Simulation summary

formula & space group & case & observed & functional & volume [Å³/atom] \\
\hline
D019 Fe3Ga & P63/mmc & +1.6% biaxial strain in the (10-10) plane & unstrained Fe3Ga (Pm-3m): volume 12.45 Å³/atom (diffraction) & PET-OMat-S (machine-learned potential) & 12.4 \\